How well do first-principles methods describe C4H8Li2O8 (P-1)?

### Volume
| source | value | notes |
|---|---|---|
| r²SCAN+rVV10 | 8.41 Å³/atom | calculated |
| expt. | 8.76 Å³/atom | 120 K, diffraction |